First-principles data

| Crystal | Symmetry | Case | experiment | Functional | Remark | Result |
|---|---|---|---|---|---|---|
| diopside (CaMgSi2O6) | C2/c, no. 15 | -2% biaxial strain in the (001) plane | - | r2SCAN | - | electron band mass 0.45 m0 |
| TiCr3O6 | R3 | - | - | PET-OMat-S (machine-learned potential) | - | K0 166 GPa |
| Zr3Ti4N7 | C2/m | -0.8% uniaxial strain along [001] | - | r2SCAN+SOC | - | calculated energy band gap 0.00 eV |
| trigonal Mn2AsBr | P3m1, no. 156 | at 2 GPa | - | LDA | doubtful: it relaxed to a cell whose proportions differ from the given one's by over 8% | Fermi-level density of states 0.878 states/eV per atom; ⟨vF⟩ 1.435 10⁵ m/s; largest on-site spin moment 3.196 Bohr magnetons |
| trigonal Ga2InP3 | P3m1, no. 156 | - | - | PBEsol | - | calculated direct band gap 0.936 eV |
| orthorhombic CrPbO4 | Cmmm, no. 65 | -0.5% biaxial strain in the (001) plane | - | PBEsol | - | d_max from Pb to its first coordination shell 2.195 Å; ε⊥ (normal to the (001) plane) 0.389 % |
| monoclinic ordered Zr0.5Ti0.5GeSi | C2, no. 5 | - | - | r2SCAN | - | DOS near EF (about ±0.2 eV) 0.334 states/eV per atom |
| monoclinic Sc3InGa2N6 | Cm, no. 8 | +1.5% biaxial strain in the (001) plane | - | PBEsol | - | calculated direct band gap 1.330 eV |
| ZrPtS2Se2 | - | sheet | - | r2SCAN | - | electron band mass 0.41 m0 |
| TlInAsBr | Fmmm | +1% biaxial strain in the (100) plane | - | rVV10 | doubtful: it includes the strain energy of another functional's geometry | energy difference ΔE with respect to the unstrained lattice -4.239 meV per atom |
| SrFeNO2 | P4/mmm | at 2.5 GPa | - | PBEsol | - | net magnetic moment μ 0.39 μB per atom |
| rhombohedral In2S3 | R-3m, no. 166 | -1.5% biaxial strain in the (0001) plane | - | PBE+D3(BJ) | - | ε⊥ (normal to the (0001) plane) 1.337 % |
| CrGaS2I2 | - | ultrathin sheet | - | PBEsol | - | mean nearest-neighbour distance 2.506 Å; separation of the outermost nuclei along the surface normal 6.034 Å; a-axis lattice constant 3.693 Å; lattice parameter b 4.735 Å; avg. NN distance at the I site (2 neighbors) 2.712 Å |
| trigonal ordered Sn0.25Ge0.75 | P-3m1, no. 164 | +3% biaxial strain in the (0001) plane | - | PET-OMAD-S (machine-learned potential) | - | energy difference ΔE with respect to the unstrained lattice 15.20 meV per atom; ⟨σ∥⟩ (tension positive) 3.001 GPa |
| rhombohedral PbHgTe2 | R3m, no. 160 | +3.6% biaxial strain in the (0001) plane, other dimensions held | - | HSE06@PBE | - | calculated direct band gap 0.867 eV |
| monoclinic ordered YTa0.5Nb0.5O4 | P2, no. 3 | -3% uniaxial strain along [010] | - | PBE | - | a-axis lattice constant 5.178 Å; lattice parameter b 5.343 Å; lattice parameter c 5.381 Å; mass density 6.508 g/cm3; mean nearest-neighbour distance 1.987 Å; distance from niobium to the closest atom in its first coordination shell 1.860 Å |
| tetragonal WMn | P4/mmm, no. 123 | - | - | PBE | doubtful: it includes the strain energy of another functional's geometry | E_form 0.12 eV atom⁻¹ |
| NiAl2 | P-3m1 | -2.4% uniaxial strain along [0001] | - | PBEsol | - | frequency of the lowest Γ-point optical mode (negative values denote imaginary frequencies) 183.4 cm⁻¹ |
| monoclinic Ge2Sb2STe4 | Cm, no. 8 | - | - | PBE | - | E_form -0.07 eV atom⁻¹ |
| monoclinic In5AlP4As2 | Cm, no. 8 | +3% biaxial strain in the (001) plane, other dimensions held | - | PBE+D3(BJ) | - | calculated energy band gap 0.17 eV |
| corundum-type Mg4Ta2O9 | - | +1.2% biaxial strain in the (11-20) plane | - | r2SCAN | doubtful | harmonic average of the effective mass of holes over crystal directions 1.275 m0 |
| tetragonal SrZrO3 | P4mm, no. 99 | at 3 GPa | SrZrO3 (Pnma) at ambient pressure: volume 13.79 Å³/atom (diffraction) | PBE | - | cell volume per atom 14.3 Å^3/atom |
| hexagonal VReTe4 | P-6m2, no. 187 | at 3 GPa | - | optB86b-vdW | doubtful | Fermi-level density of states 0.805 states/eV per atom |
| HfSSe | C2/m | +2.4% shear strain between [010] and [100] | - | PET-OMat-S+D3(BJ) (machine-learned potential) | without LO-TO splitting | ω_max(Γ) 310 cm⁻¹ |
| rhombohedral ordered YIn0.5Ga0.5O3 | R3, no. 146 | on the lattice of Sc2InGaO6 | - | AM05 | - | calculated direct band gap 3.679 eV |
| VMoC2 | R-3m | - | - | PBEsol | - | cell volume per atom 9.5 Å^3/atom |
| orthorhombic IrPtCuAl3 | Pmmm, no. 47 | - | - | PET-OMAD-S (machine-learned potential) | - | frequency of the lowest Γ-point optical mode (negative values denote imaginary frequencies) -63.21 cm⁻¹ |
| monoclinic ordered Zr0.5Hf0.5O2 | P21/m, no. 11 | - | - | SevenNet-l3i5 (machine-learned potential) | - | cell volume per atom 12.1 Å^3/atom |
| NaLiS2 | P3m1 | -1.5% biaxial strain in the (0001) plane | - | HSE06@PBE | - | calculated energy band gap 2.14 eV |
| monoclinic Li2Ti2MnO7 | P21/m, no. 11 | - | - | PBE+U | - | calculated k-mesh bandgap (can be wider than the actual bandgap, values under 0.1 eV given as 0) 0.88 eV |
| In2PAs | I-42d | - | - | PET-MAD-S 1.6+D3(BJ) (machine-learned potential) | - | cell volume per atom 26.6 Å^3/atom |
| tetragonal SnCdO2 | P4mm, no. 99 | - | - | r2SCAN+rVV10 | - | calculated energy band gap 0.65 eV |